Simulation summary

tetragonal zircon BiVO4 (I41/amd)
functional: r2SCAN+rVV10
mean atomic volume: 14.2 Å³/atom
experimental value: volume 14.63 Å³/atom (diffraction)

rhombohedral antimony(III) telluride (R-3m, #166)
functional: HSEsol
computed lowest direct bandgap: 0.34 eV

thoria (ThO2) (Fm-3m, #225)
functional: DFT-PBEsol
computed bandgap energy: 4.43 eV
experimental value: optical gap 6.0 eV (approximate value)

rutile stannic oxide
functional: DFT (LDA)
computed bandgap energy: 1.16 eV
experimental value: band gap 3.5 eV (rutile)

AlB2-type chromium diboride
functional: DFT-PBE
mean atomic volume: 7.7 Å³/atom
experimental value: volume 7.82 Å³/atom (diffraction)

Nb3Se5Cl7 (P21/m, #11)
functional: DFT (LDA)
computed bandgap energy: 0.73 eV
experimental value: band gap 1.49 eV (monoclinic, 300 K)

Cu3Mg(OH)6Cl2 (P-3m1)
functional: r2SCANh
E_f: -1.25 eV atom⁻¹

HoPt3 (Pm-3m)
functional: r2SCAN+rVV10
a: 4.058 angstrom
experimental value: a = 4.058 Å (ordered Cu3Au type)

half-Heusler HfPdSn
functional: PET-MAD (a learned potential that was trained on r2SCAN), at its own relaxed structure and not DFT's
mean atomic volume: 21.0 Å³/atom
experimental value: volume 20.83 Å³/atom (diffraction)

indium vanadate-III
functional: revPBE+D3
mean atomic volume: 13.7 Å³/atom
experimental value: volume 13.53 Å³/atom (diffraction)

CuCd(SeO3)2 (P21/c, #14), single point on the r2SCAN geometry
functional: PBEsol with its own U and V
spin moment at the Cu site: 0.72 μB

EuCdGeS4 (Ama2)
functional: PBE0
spin moment at the Eu site: 6.92 μB

Li2SO4·H2O (P21, #4), single point on the r2SCAN geometry
functional: LC-ωPBE
computed bandgap energy: 13.45 eV

Pb3BiV3O12 (Cc), on the r2SCAN structure
functional: r2SCANh
computed lowest direct bandgap: 3.69 eV

intermetallic Y5Sn3 (P63/mcm, #193)
functional: rVV10
a: 9.005 angstrom
cell parameter along the c axis: 6.586 angstrom
experimental value: a = 8.902, c = 6.536 Å (diffraction)

thorium silicide (Th3Si2) (P4/mbm, #127)
functional: MS2
E_f: -0.58 eV atom⁻¹
experimental value: formation enthalpy -279.6 kJ/mol, or -0.5796 eV/atom (298 K)

intermetallic YGa2 (P6/mmm, #191)
functional: vdW-DF2
a: 4.311 angstrom
cell parameter along the c axis: 4.236 angstrom
experimental value: a = 4.197, c = 4.094 Å (polycrystal, powder X-ray diffraction)

Cs3Bi2I6Cl3 (P-3m1), on the r2SCAN+rVV10 structure
functional: QSGW
computed lowest direct bandgap: 4.04 eV
experimental value: band gap 2.07 eV

tungsten oxide tetrafluoride (WOF4) (P-1, #2)
functional: DFT (r2SCAN)
E_f: -2.78 eV atom⁻¹
experimental value: WOF4 (C2/m): formation enthalpy -1414.5 kJ/mol (298 K)

cesium thiocyanate (CsSCN) (Pnma, #62)
functional: HSE06+D3
E_f: -0.52 eV atom⁻¹
experimental value: formation enthalpy -50 kcal/mol (298 K, thiocyanate)

cesium silver bismuth chloride double perovskite, structure relaxed with r2SCAN+rVV10
functional: HISS
computed bandgap energy: 3.22 eV
experimental value: band gap 2.77 eV (elpasolite (double perovskite), powder, indirect)

palladium ditelluride (PdTe2) (P-3m1, #164)
functional: optB88-vdW
mean atomic volume: 25.4 Å³/atom
experimental value: volume 23.90 Å³/atom (113 K, diffraction)

2H-tin(IV) sulfide
functional: vdW-DF2
a: 3.832 angstrom
cell parameter along the c axis: 6.063 angstrom
experimental value: a = 3.638, c = 5.88 Å (CdI2 (brucite) type, one-layer hexagonal, single crystal, 300 K, single-crystal X-ray diffraction)

B1 calcium sulphide
functional: BEEF-vdW, with its ensemble's spread
E_f: -2.25 eV atom⁻¹
experimental value: formation enthalpy -482 kJ/mol, or -2.5 eV/atom (cubic)

chalcopyrite LiInTe2 (I-42d)
functional: AM05
E_f: -0.59 eV atom⁻¹

half-Heusler YNiSb
functional: rVV10
E_f: -0.85 eV atom⁻¹

hexagonal Laves phase ScFe2 (P63/mmc, #194)
functional: revPBE+D3
mean atomic volume: 13.4 Å³/atom
experimental value: ScFe2 (Fd-3m): volume 14.53 Å³/atom (diffraction)

trigonal antimony triiodide
functional: r2SCAN+D3
mean atomic volume: 41.7 Å³/atom
experimental value: volume 42.20 Å³/atom (diffraction)

MoPt2-type VPt2
functional: MS2
a: 2.707 angstrom
unit cell dimension b: 3.835 angstrom
cell parameter along the c axis: 8.256 angstrom
experimental value: a = 2.73, b = 3.8, c = 8.323 Å (diffraction, on the paper's own axes)

potassium metasilicate (K2SiO3) (P21/c, #14)
functional: MS2
mean atomic volume: 16.7 Å³/atom
experimental value: volume 16.80 Å³/atom (diffraction)

rutile chromium dioxide (P42/mnm, #136)
functional: DFT (LDA)
net magnetic moment μ: 0.67 Bohr magnetons per atom
experimental value: saturation moment per atom 0.67 μB (rutile, magnetization)

copper(I) nitride (Cu3N) (Pm-3m, #221)
functional: revPBE+D3
remark: without LO-TO splitting
highest-frequency Γ mode without LO–TO splitting: 687 cm^-1
experimental value: Cu3N (cubic anti-ReO3, Pm-3m): highest zone-centre phonon 629.1 cm⁻¹ (film, FTIR reflectivity and transmissivity)